[SOGGA] Ba2PbF6 in Immm, (001) surface, 6.4 Å film: specific surface energy = 0.5 J/m²
[r2SCAN] La₂Rh₅B₄ in Fmmm: length of lattice vector a = 5.519 Å, unit-cell edge length b = 10.06 Å, cell length c = 11.30 Å, ρ_calc = 8.847 g/cm³, mean nearest-neighbour distance = 2.315 Å, mean nearest-neighbour (NN) distance of lanthanum for a coordination number of 21 = 3.253 Å [lab value: a = 5.515, b = 9.964, c = 11.343 Å (diffraction, on the paper's own axes)]